Simulation summary

## CsCl-type CsAu (Pm-3m), +2.4% uniaxial strain along [001]
PBE+D4 results
remark: without LO-TO splitting
highest phonon wavenumber at q = 0 (without LO–TO splitting): 56 cm-1

## Sn2ZnS3 (P-3m1)
DFT-PBE results
lowest zone-center optical phonon frequency (negative if imaginary): -152.7 cm-1

## SnNbS2Se2 (P3m1)
r²SCAN+D3(BJ) results
D_calc: 5.390 g/cm3
mean nearest-neighbour (NN) spacing: 2.593 angstrom
unit cell dimension a: 3.532 angstrom
c lattice constant: 24.74 angstrom
mean distance d_avg of the 6 nearest atoms from the Nb site: 2.546 angstrom

## VCr5Co4 (P4/mmm)
PET-OMat-S (machine-learned potential) results
compression modulus: 168 GPa

## Al3P2As (P3m1), uniaxial strain ∥ [1-100]: -1.5%
SCAN results
computed direct band gap: 2.211 eV

## TiTaSi4 (F222), uniaxial strain ∥ [100]: +4.5%
AM05 results
average DOS within approximately ±0.2 eV of the Fermi level: 0.259 states/eV per atom

## RhPtAl2 (C2/m)
PET-OMat-S (machine-learned potential) results
volume: 14.7 Å³/atom

## MgZnSe2 (P63mc)
DFT-PBEsol results
harmonic mean of the directional hole effective masses: 0.309 m_e

## Fe6PtNi (P4/mmm)
PBE+rVV10L results
volume: 12.2 Å³/atom

## TaWMo2Se8 (Cm), uniaxial strain ∥ [010]: +0.75%
DFT (LDA) results
volume: 20.0 Å³/atom

## Ir3Co2Al5 (C2/m)
DFT-PBE results
ΔH_f: -0.80 eV/atom

## ordered LiTa0.5Nb0.5O3 (R-3)
WC results
volume: 10.7 Å³/atom

## ScGdCuO4 (Cmcm)
MACE-MPA-0 (machine-learned potential) results
ΔH_f: -2.72 eV/atom

## cubic perovskite potassium lead tribromide
DFT-r2SCAN results
computed direct band gap: 2.037 eV

## Na4AgF3Br2 (Immm), +2% uniaxial strain along [010]
DFT-PBEsol results
unit cell dimension a: 3.582 angstrom
lattice parameter b: 5.578 angstrom
c lattice constant: 18.48 angstrom
D_calc: 3.746 g/cm3
mean nearest-neighbour (NN) spacing: 2.456 angstrom
distance from bromine to the closest atom in its first coordination shell: 2.806 angstrom

## ZrOSe (F-43m)
DFT-r2SCAN results
volume: 17.7 Å³/atom

## ordered In0.5Ga0.5P0.25As0.75 (Pm), under biaxial strain of -3.6% in the (001) plane
DFT-PBEsol results
distance from phosphorus to the furthest atom in its first coordination sphere: 2.541 angstrom
strain along the (001) plane normal: 2.639 %

## Fe3C (triiron carbide) (Pnma)
DFT-PBEsol results
electron spin polarization in an energy window around E_F: -8.81 %
largest local magnetic moment (spin contribution): 1.794 μ_B

## KScO2 (R-3m)
DFT (LDA) results
computed direct band gap: 3.984 eV

## ordered W0.5Mo0.5O3 (P4mm)
SCAN results
computed direct band gap: 0.506 eV

## ordered NbWS0.5Se3.5 (Pm)
PBE+D3(BJ) results
average DOS within approximately ±0.4 eV of the Fermi level: 0.445 states/eV per atom

## Ga5Al2NAs6 (Cm)
DFT-PBEsol results
D_calc: 4.909 g/cm3
mean nearest-neighbour (NN) spacing: 2.330 angstrom
mean distance d_avg of the 4 nearest atoms from the N site: 2.205 angstrom

## GaP (gallium monophosphide) (Pa-3)
DFT-PBE results
volume: 19.2 Å³/atom
observed: GaP (F-43m): volume 20.24 Å³/atom (diffraction)

## Al3Pt (Pm-3m)
rSCAN results
average DOS within approximately ±0.2 eV of the Fermi level: 0.420 states/eV per atom
avg. Fermi velocity v_F: 6.868 10⁵ m/s